Calculated properties

Task: estimate the LDA result for N2O2Pt (R-3m) (+4.5% biaxial strain in the (0001) plane).
Answer: computed smallest valence-to-conduction band gap at the same k-point 1.743 eV

Task: estimate the PBEsol result for MoSi2-type Ti2Zn.
Answer: formation energy -0.2 eV atom⁻¹

Task: estimate the r²SCAN result for B-diniobium pentoxide.
Answer: computed VBM–CBM gap 3.1 eV
In the lab, Nb2O5 (phase not stated) shows a band gap of 3.49 eV.

Q: What does PET-OMat-S+D3(BJ) (machine-learned potential) give for LiTiRuP (F-43m) (remark: without LO-TO splitting)?
A: The top zone-centre optical mode is 471 cm-1.

Task: estimate the HSE06 result for ZrIn2Si (I4/mmm).
Answer: Debye temperature derived from elastic moduli 305.7 K

Q: What does SevenNet-l3i5 (machine-learned potential) give for FeMn3Ni2 (P4/mmm) (+1.5% biaxial strain in the (110) plane)?
A: The volume per atom is 12 Å³/atom.

Q: What does HSEsol give for Mn6Bi3Se2S (C2/m) (remark: not the ground state)?
A: The near-Fermi-level density of states (DOS, window half-width ≈ 0.4 eV) is 0.193 states/eV per atom, the spin polarisation near the Fermi level is 17.08 %, the highest spin moment of any atom is 4.535 μB and the alloy formation enthalpy from the R-3m parent compounds Mn2BiS and Mn2BiSe is 2.360 meV atom⁻¹.

Q: What does LDA give for palladium(II) selenite (P21/m)?
A: The lowest zone-center optical phonon frequency (negative if imaginary) is 99.35 cm-1.

Task: estimate the PBEsol+SOC result for Al7Cu (Fm-3m).
Answer: near-Fermi-level density of states (DOS, window half-width ≈ 0.2 eV) 0.309 states/eV per atom

Q: What does GAM give for KBaTi2O6 (Fm-3m) (remark: doubtful)?
A: The lowest zone-center optical phonon frequency (negative if imaginary) is -272.7 cm-1.

Task: estimate the M06-SX result for Ba2Mg2P4Sr (C2/m).
Answer: computed VBM–CBM gap 0.9 eV

Task: estimate the MACE-MPA-0 (machine-learned potential) result for Mg2Y (I4/mmm).
Answer: formation energy -0.1 eV atom⁻¹
Measurements on Mg2Y (P63/mmc) find a formation enthalpy of -36.01 kJ/mol, or -0.1244 eV/atom (calorimetry).

Q: What does r²SCAN give for wurtzite indium monoantimonide (-0.75% uniaxial strain along [0001]) (remark: doubtful: differences from other cells or methods may come from unequal k-meshes, smearings or other settings)?
A: The lowest zone-center optical phonon frequency (negative if imaginary) is 30.57 cm-1.

Q: What does PBEsol give for NbNi2 (Immm)?
A: The transverse sound velocity v_t of the polycrystalline aggregate is 2.707 km s⁻¹ and the Debye temperature derived from elastic moduli is 389.6 K.

Q: What does r²SCAN give for beryllium monoxide (P42/mnm) (-1% biaxial strain in the (110) plane)?
A: The a-axis length is 4.601 Å, the lattice constant c is 2.659 Å, the theoretical density is 2.952 g/cm^3, the average distance from each atom to its closest neighbor is 1.604 Å, the minimum first-shell coordination distance d_min of O is 1.600 Å and the first-shell O bond distance (max.) is 1.668 Å.
As measured, unstrained BeO (beta, tetragonal, P42/mnm) has a density of 2.69 g/cm³. As measured, unstrained BeO (β, P42/mnm) has a = 4.75, c = 2.74 Å (high-temperature phase, prepared at 2100 C, X-ray diffraction).

Q: What does LDA give for AgO2Sr (P4/mmm)?
A: The volume per atom is 14 Å³/atom.